Crystal; Space group; Case; Method; Result; expt.
Li9Al; C2/m, no. 12; -; PBE; magnetic moment per atom 0.00 μB/atom; -
La2NiRuO6; R-3; -; r²SCAN+U; formation energy -2.59 eV atom⁻¹; -
SrBe2F6; C2, no. 5; -; r²SCAN; V/N 12.7 A^3/atom; -
orthorhombic BeSiN2; Pna21, no. 33; -; r²SCAN+rVV10; bulk modulus 238 GPa; -
alpha-BiB3O6; C2, no. 5; -; QSGW; lowest direct quasiparticle bandgap at the QSGW level 8.28 eV; -
Li5Mn4O10; P1, no. 1; -; r²SCAN+U; "max. atomic moment 3.22 Bohr magnetons; FM stabilisation energy against the most favourable competing order -6 meV per magnetic atom"; -
SrIBr; Pnma, no. 62; -; r²SCAN; theoretical band gap Eg 4.13 eV; optical gap = 5.7 eV (78 K)
MgBeO2; P3121, no. 152; -; r²SCAN; formation energy -2.82 eV atom⁻¹; -
Ta3Si2B4; Immm, no. 71; spin polarization neglected; PBE; V/N 10.9 A^3/atom; -
Na3TaS4; P-421c, no. 114; -; r²SCAN+rVV10; "density 3.48 g/cm3; energy above the convex hull of competing phases 19 meV atom⁻¹; cohesive energy per atom 4.33 eV atom⁻¹"; -
ferroelectric LiTaO3; R3c, no. 161; -; HSE06; V/N 10.5 A^3/atom; volume = 10.56 Å³/atom (diffraction)
LiTlO; Pmmn; -; r²SCAN+rVV10; "density 7.74 g/cm3; energy above the convex hull of competing phases 20 meV atom⁻¹; cohesive energy per atom 3.60 eV atom⁻¹"; -